Within BEEF-vdW, a potassium-for-barium substitution (5-fold site) in hexagonal Ba5Al6 [#187] (1 in 15) (remark: doubtful: it includes the strain energy of another functional's geometry) is found to have a substitution energy E_sub of 0.98 eV.

Within HSE06, monoclinic MgZn5SSe5 [#6] is found to have a calculated largest spacing between adjacent energy levels near the Fermi level of 2.541 eV and a calculated HOMO-LUMO energy gap ΔE_HL of 2.541 eV.

Within HSE06, orthorhombic La2PdAs (001) [#63] (8.7 Å film) (remark: doubtful: it includes the strain energy of another functional's geometry) is found to have a γ_surf of 1.10 J/m^2.

trigonal ordered Mg0.25Zn0.75S0.25Se0.75 (11-20) [#156] (7.9 Å film) was studied in HSEsol, where its calculated minimum direct band gap equals 3.330 eV.

hexagonal FeZn2Ga6 [#189] was studied in PET-OMat-S (machine-learned potential), where its elastic constant C11 equals 87.18 GPa, its elastic constant C12 equals 69.46 GPa, its elastic constant C13 equals 42.53 GPa, its elastic constant C33 equals 77.34 GPa, its elastic constant C44 equals -2.69 GPa and its maximum phonon frequency at Γ (simulation cell) equals 223.4 cm-1.

trigonal MgCd2Zn3S6 (10-10) [#157] (11.7 Å film) was studied in LAK, where its calculated E_gap equals 3.03 eV.

Within r²SCAN, Li2PbGeSe4 [I-42m] is found to have a mean atomic volume of 24.0 A^3/atom.

Within PET-OMat-S (machine-learned potential), Cu2InSe2S [Cc] is found to have a formation energy of -0.36 eV atom⁻¹.

A neutral oxygen vacancy defect (next to 1 Co and 1 V) in melilite-type K2CoV2O7 (24-atom cell) was studied in PBEsol, where its net spin magnetic moment per cell equals 4 μ_B and its max. atomic spin moment m_s equals 2.240 μ_B.

Within PBEsol+DMFT, a neutral iron vacancy defect (site 2 of 2) in rhombohedral LaFe2Si [#160] (32-atom cell) is found to have a highest long-lived on-site d-electron moment in the paramagnetic (PM) phase of 2.022 μ_B and a maximum equal-time d-shell moment of 2.446 μ_B.

Within PBEsol+SOC, a tin-for-copper substitution in B2 PdCu [#221] (1 in 16) is found to have a substitution energy E_sub of -2.02 eV.

A cadmium-for-zinc substitution in triclinic ZnInGa3 [#1] (1 in 5) was studied in PBEsol, where its substitution energy E_sub equals 0.18 eV.

Neutral arsenic on the phosphorus site (next to 4 Al) in orthorhombic ordered In0.4Al0.6P0.4As0.6 [#44] (30-atom cell) was studied in r²SCAN, where its average outward displacement of the defect's nearest neighbors equals 0.061 angstrom and its greatest distance moved by any host atom equals 0.062 angstrom.

monoclinic LiNb3O8 [#14] was studied in r2SCAN+rVV10, where its mean atomic volume equals 11.3 A^3/atom. When it is measured, the volume is 11.39 Å³/atom (diffraction).

Within r2SCAN+rVV10, a gallium-for-indium substitution in rhombohedral ScInMn2O6 [#146] (1 in 4) is found to have a substitution energy E_sub of -0.21 eV.

tetragonal Sr2NiBiO6 [#139] was studied in vdW-DF2, where its DOS near E_F (about ±0.4 eV) equals 0.223 states/eV per atom.

A neutral Pd vacancy (site 2 of 2) in Pd3AuTe8 [C2/m] (36-atom cell) was studied in PBEsol, where its DOS near E_F (about ±0.4 eV) equals 0.506 states/eV per atom.

Within LDA, a bromine-for-tellurium substitution (site 2 of 2) in orthorhombic La4AsTe3 [#65] (1 in 12) is found to have a DOS near E_F (about ±0.4 eV) of 0.490 states/eV per atom.

tetragonal SnO2 [#141] was studied in r²SCAN, where its average electron effective mass equals 0.28 m_e. Measurements on SnO2 (P42/mnm) find an electron mass of 0.3 m_e (density-of-states).

A neutral oxygen self-interstitial in trigonal SrCoO6At [#149] (27-atom cell) was studied in HSE06, where its calculated HOMO-LUMO energy gap ΔE_HL equals 1.755 eV and its net spin magnetic moment per cell equals 2 μ_B.

Within HSE06, La4BiAsPTe [P2/m] is found to have a DOS near E_F (about ±0.4 eV) of 0.280 states/eV per atom and an energy of mixing ΔE_mix (reference states: La4BiAs2Te and La4BiP2Te, both in space group P2/m) of 0.281 meV atom⁻¹.

A selenium-for-oxygen substitution (3-fold site) in orthorhombic CaCuO2 [#63] (1 in 16) was studied in MS-B86bl, where its DOS near E_F (about ±0.4 eV) equals 0.194 states/eV per atom.

Within vdW-DF2, monoclinic In2GeTe6 (100) [#15] (12.4 Å film) is found to have a calculated minimum direct band gap of 0.289 eV.

An arsenic-for-silicon substitution in monoclinic Ca3Pt4Si2 [#12] (1 in 6) was studied in MACE-MPA-0 (machine-learned potential), where its substitution energy E_sub equals 0.34 eV.

Within r²SCAN, rhombohedral ordered Cd0.8Zn0.2Se0.4Te0.6 (11-20) [#160] (6.6 Å film) is found to have an electron affinity of 3.77 eV.

orthorhombic Ca2PtAu (010) [#38] (7.8 Å film) was studied in r²SCAN, where its DOS near E_F (about ±0.2 eV) equals 0.359 states/eV per atom.

Within LDA, a neutral barium vacancy defect in orthorhombic BaSn2Te3 [#26] (24-atom cell, from the pure elements) (remark: doubtful: it includes the strain energy of another functional's geometry) is found to have a defect formation energy of 4.65 eV.

Within HSEsol, a lead-for-indium substitution in hexagonal ScZrIn [#194] (1 in 12) (remark: doubtful: the cells may differ in a second way, such as a distortion that only some of them made, so their differences needn't come from the stated change) is found to have a DOS near E_F (about ±0.4 eV) of 0.782 states/eV per atom.

Within PBEsol, P substituting for O (next to 1 Fe and 3 Ti) in FeTi2O5 [Cmcm] (1 in 30) is found to have a calculated largest spacing between adjacent energy levels near the Fermi level of 0.332 eV and a calculated HOMO-LUMO energy gap ΔE_HL of 0.000 eV.

monoclinic LaAu7Zn5 [#5] was studied in N12, where its DOS near E_F (about ±0.4 eV) equals 0.375 states/eV per atom.

The (10-10) surface of Mg2YPd4Al [R-3m] (3.9 Å film) was studied in HSE06, where its calculated E_gap equals 0.00 eV.

Within PBEsol, monoclinic ordered Li4Sr0.5Ca0.5Bi2 [#10] is found to have a strong-absorption onset (α = 10 μm⁻¹) of 1.668 eV, a 589 nm reflectivity of 49.47 %, an optical constant n at 589 nm of 4.626, an absorption index k at 589 nm of 2.228, an optical constant n at 193 nm of 0.756 and an absorption index k at 193 nm of 1.705.